- NiAl7 [P-6m2], +1.5% (0001) biaxial strain: BLYP average volume per atom 17.0 Å3/atom
- MgLa2TiO6 [R-3]: GGA-PBE average volume per atom 12.4 Å3/atom [experiment: MgLa2TiO6 (P21/c): volume = 12.10 Å³/atom (diffraction)]
- Ca2AlTaO6 [I4/m]: SevenNet-l3i5 (machine-learned potential) average volume per atom 11.4 Å3/atom
- HfMoTe4 [Pmn21]: rev-vdW-DF2 average volume per atom 27.6 Å3/atom
- Zn2SbI [P3m1]: LDA average volume per atom 29.6 Å3/atom
- W3MoSe2Te6 [Pm]: r2SCAN+D3(BJ) average volume per atom 25.1 Å3/atom
- Ni2Cu3 [C2/m]: MACE-MPA-0 (machine-learned potential) average volume per atom 11.5 Å3/atom
- MgCd3Te4 [Cc]: PET-OMat-S (machine-learned potential) average volume per atom 35.9 Å3/atom
- Cd2SeTe [R-3m]: GGA-PBE average volume per atom 26.2 Å3/atom
- Ca2FeSbO6 [P21/m], +4.5% (100) biaxial strain: MACE-MPA-0 (machine-learned potential) (remark: not the ground state) average volume per atom 12.8 Å3/atom
- In2AlGaMg2O8 [Pm]: GGA-PBE average volume per atom 11.8 Å3/atom
- Ga3AlPAs3 [Cm], +2.4% (010) biaxial strain: GGA-PBEsol average volume per atom 22.9 Å3/atom
- Pb2HgGa2O6 [R-3m]: MACE-MPA-0 (machine-learned potential) average volume per atom 17.7 Å3/atom
- MgZnO2 [P3m1]: LDA average volume per atom 11.5 Å3/atom
- ScCdInO4 [R3m], P = 12 GPa: GGA-PBE average volume per atom 13.2 Å3/atom
- AuNiSb2 [P-3m1]: GGA-PBE average volume per atom 20.9 Å3/atom
- In2GaAlN4 [I-4], +3% biaxial strain in the (001) plane: PBE+D3 average volume per atom 13.6 Å3/atom
- ZnGeN2 [P3m1], +1.5% biaxial strain in the (0001) plane: PBE+D3(BJ) average volume per atom 12.1 Å3/atom [experiment: unstrained ZnGeN2 (Pna21): volume = 11.40 Å³/atom (diffraction)]
- Nb4CN3 [P-3m1], -1.6% (11-20) biaxial strain: GGA-PBE average volume per atom 10.7 Å3/atom
- CaMgGe [F-43m], -1% (111) biaxial strain: PBE+D3 average volume per atom 25.2 Å3/atom
- Ru4GeSi3 [R3], -1% (0001) biaxial strain: PET-OMAD-S (machine-learned potential) average volume per atom 13.0 Å3/atom
- GeSi2C2Sn [Cm], under uniaxial strain of +1.5% in the [010] direction: r²SCAN average volume per atom 15.3 Å3/atom
- CoNiAl2 [P21], under uniaxial strain of -1% in the [100] direction: r²SCAN average volume per atom 11.8 Å3/atom
- Cd4HgSe2Te3 [Imm2]: PET-OMAD-S (machine-learned potential) average volume per atom 31.8 Å3/atom
- Hf3WO8 [Pmmm], +1% (001) biaxial strain: GGA-PBEsol average volume per atom 10.5 Å3/atom
- GeSi3O8 [C2], under uniaxial strain of -2% in the [001] direction: rigid-ion Morse (force field) average volume per atom 14.1 Å3/atom
- TiO [P-6m2]: GGA-PBEsol average volume per atom 9.4 Å3/atom [experiment: TiO (Fm-3m): volume = 9.89 Å³/atom (diffraction)]
- Ba2ZrTiO6 [P4/mmm], under uniaxial strain of -1% in the [110] direction: rigid-ion Morse (force field) average volume per atom 13.8 Å3/atom
- low cristobalite (SiO2), -1.2% (001) biaxial strain: non-SCC DFTB (tight binding) average volume per atom 13.1 Å3/atom [experiment: unstrained SiO2 (P41212): volume = 14.27 Å³/atom (296 K, diffraction)]
- open-framework Si (Si24) [Cmcm], +1.5% (100) biaxial strain: spline MEAM (force field) average volume per atom 21.4 Å3/atom [experiment: unstrained Si (Fd-3m): volume = 20.02 Å³/atom (300 K, diffraction)]
- AuBiCl4 [C2/m]: PBE+D3(BJ) average volume per atom 28.7 Å3/atom
- wurtzite-derived ZnSiN2, under uniaxial strain of -1% in the [010] direction: CHGNet 0.3.0 (machine-learned potential) average volume per atom 10.5 Å3/atom